Computed values

GGA-PBEsol predicts that AuHF2 (P4/mmm) has a calculated bandgap energy of 0.00 eV.
GGA-PBE predicts that MgZn5O6 (P3m1) (-1% biaxial strain in the (0001) plane) has a m_h* (harmonic average over directions) of 0.681 m0.
GGA-PBE gives MoCo2NiSi8 (R3m) a density of states within about 0.4 eV of the Fermi energy of 0.332 states/eV per atom.
GGA-PBE predicts that LaCrO3 (P63/mmc) has an average volume per atom of 14.3 Å³/atom. Experiment gives LaCrO3 (Pnma) a volume of 11.76 Å³/atom (293 K, diffraction).
GGA-PBEsol gives LaPrCF (R3m) a density of states at the Fermi energy of 2.486 states/eV per atom, a mean carrier speed at the Fermi energy of 0.928 10⁵ m/s, a spin polarization near the Fermi level of 83.99 % and a largest atomic spin magnetic moment of 1.809 μ_B.
PBE+D3(BJ) gives AuAlF4 (Cmmm) a softest optical mode frequency at q = 0 (negative if unstable) of -52.46 cm^-1.
r2SCAN+rVV10 gives WCrP2I2 (P-6m2) (remark: doubtful: it includes the strain energy of another functional's geometry) a formation energy from the elements of 0.35 eV/atom.
r²SCAN gives V3PdZn8 (P4/mmm) (remark: not the ground state; doubtful: it includes the strain energy of another functional's geometry) a formation energy from the elements of -0.11 eV/atom.
PW91 gives L12 Fe3Ga (Pm-3m) (no spin) a density of states within about 0.4 eV of the Fermi energy of 2.297 states/eV per atom.
MACE-MPA-0 (machine-learned potential) predicts that LaAgBiSb (P4/nmm) has an average volume per atom of 27.9 Å³/atom.
GGA-PBEsol gives Sc2Au2O3Se3 (C2) (-1% uniaxial strain along [100]) an average volume per atom of 17.6 Å³/atom.
GFN1-xTB (tight binding) gives Mo2S3Se (Pmn21) (+3% biaxial strain in the (010) plane) (remark: doubtful: it relaxed to a cell whose proportions differ from the given one's by over 8%) a calculated smallest valence-to-conduction band gap at the same k-point of 0.623 eV.
LDA predicts that Mg3Sb2 (P-3m1) (-1.6% uniaxial strain along [0001]) has an average volume per atom of 24.7 Å³/atom. When unstrained Mg3Sb2 (P-3m1) is measured, the volume is 26.18 Å³/atom (diffraction).
MACE-MPA-0 (machine-learned potential) gives Zn2HfSiO6 (R3) a bulk modulus K of 128 GPa.
GFN1-xTB (tight binding) gives Sn4SiGe3 (P3m1) an average volume per atom of 28.1 Å³/atom.
PET-OMat-S (machine-learned potential) predicts that Co3Ni (P63/mmc) has a relative total energy (P2/m phase taken as zero) of -10.89 meV/atom.
MACE-MPA-0+D3(BJ) (machine-learned potential) gives NaTaSe3 (R3c) a formation energy from the elements of -0.73 eV/atom.
r²SCAN predicts that VFeP2S6 (C2) (at 4 GPa) has a largest atomic spin magnetic moment of 3.205 μ_B.
GGA-PBEsol predicts that L10 PdZn (-1% uniaxial strain along [100]) has a length of lattice vector c of 3.369 Å, a theoretical density of 10.41 g/cc, a mean NN distance of 2.627 Å, a smallest first-neighbour distance of palladium of 2.627 Å, a longest Pd–neighbour distance in the first coordination sphere of 2.865 Å and an average Poisson strain of 0.359 %. When unstrained PdZn (P4/mmm) is measured, a = 2.899, c = 3.346 Å (diffraction).
r²SCAN gives Na4Mn2O5 (Fddd) a calculated lowest unoccupied minus highest occupied band energy on the Brillouin-zone sampling grid (can exceed the band gap, 0 if smaller than 0.1 eV) of 1.76 eV.
r²SCAN gives MnFePd3Ni3 (Amm2) a magnetization M of 1.30 Bohr magnetons per atom.
LDA predicts that BeCd4Zn3S8 (Pm) has a m_h* (harmonic average over directions) of 0.442 m0.
HSE gives Al4PAs2Sb (Pmm2) a calculated bandgap energy of 1.35 eV.
r²SCAN gives MgHg5S6 (Cm) a m_h* (harmonic average over directions) of 0.165 m0.
GGA-PBEsol gives InGaSb2 (P3m1) (-3% uniaxial strain along [0001]) an average Poisson strain of 0.722 %.
GGA-PBE gives empressite (AgTe) (-1.2% biaxial strain in the (001) plane) a longest Te–neighbour distance in the first coordination sphere of 3.383 Å and a (001) out-of-plane strain of 1.545 %.
GGA-PBE gives L12 PdAu3 (Pm-3m) (remark: doubtful) a density of states within about 0.2 eV of the Fermi energy of 0.316 states/eV per atom.
SevenNet-0 (machine-learned potential) gives LiTl3Ga3Bi (P4mm) (+2.4% shear strain between [110] and [001]) a strain energy per atom of -0.138 meV/atom and a shear stress of 0.199 GPa.
rev-vdW-DF2 predicts that TaWSe3Te (P3m1) (+2% uniaxial strain along [1-100], other dimensions held) has a mean NN distance of 2.613 Å, a smallest first-neighbour distance of selenium of 2.575 Å and a longest Se–neighbour distance in the first coordination sphere of 2.597 Å.
PET-OMat-S (machine-learned potential) predicts that Mg3ZnO4 (P4/mmm) has an average volume per atom of 9.8 Å³/atom.
LDA gives MnZnCl2Br2 (C2/m) (on the lattice of MnNiCl2Br2) a largest atomic spin magnetic moment of 4.364 μ_B.
GFN1-xTB (tight binding) gives SnSi3 (Fmm2) (+1.5% biaxial strain in the (010) plane) (remark: without LO-TO splitting) a highest optical phonon frequency at Γ of 458 cm^-1.